Simulation summary

Task: estimate the HSE06@PBE result for tetragonal Cl₅CsPb₂ (fixed CsPb₂Br₅ cell).
Answer: theoretical direct band gap 4.891 eV

Experimentally, AlN (P63mc) has a band gap of 6.2 eV (2H, direct).
Q: What does GW (G0W0@PBE) give for wurtzite AlN (space group P63mc)?
A: The theoretical direct band gap is 5.868 eV.

Q: What does HSEsol give for NaPZn (space group P6₃mc)?
A: The theoretical direct band gap is 1.332 eV.

Q: What does HSE06@PBE give for AgBaGeLiSe₄ (space group I4̄) (+1% [001] uniaxial strain)?
A: The theoretical direct band gap is 1.511 eV.

Q: What does PBEsol give for BiGe₂SbTe₅ (space group Cm) ((010) in-plane biaxial strain of +3%)?
A: The theoretical direct band gap is 0.371 eV.

Q: What does PBE0@PBE give for Au₂S₄W (space group P4̄2m) (-3% [110] uniaxial strain)?
A: The theoretical direct band gap is 2.318 eV.

Q: What does LDA give for pyrite-type Se₂Zn?
A: The theoretical direct band gap is 0.803 eV.

Task: estimate the LDA result for wurtzite MgS ((0001) in-plane biaxial strain of +1.6%).
Answer: theoretical direct band gap 2.994 eV

In experiments on KI (B1 (NaCl-type), Fm-3m) at ambient pressure, the band gap is 6.2 eV.
Q: What does WC give for KI (space group P63/mmc) (at 1 GPa)?
A: The theoretical direct band gap is 3.839 eV.

In the lab, In0.5Ga0.5P (alloy, F-43m) shows a band gap of 1.9 eV (295 K).
Q: What does rSCAN give for ordered In₀.₅Ga₀.₅P (space group P3m1)?
A: The theoretical direct band gap is 0.864 eV.

Q: What does r²SCAN+rVV10 give for Mg₃Pb₅Se₂Te₆ (space group Cm)?
A: The theoretical direct band gap is 0.948 eV.

Q: What does PBE give for ordered Hf₀.₅Zr₀.₅O₂ (space group P4̄m2) (+1.6% biaxial strain parallel to (001), zero out-of-plane strain)?
A: The theoretical direct band gap is 4.125 eV.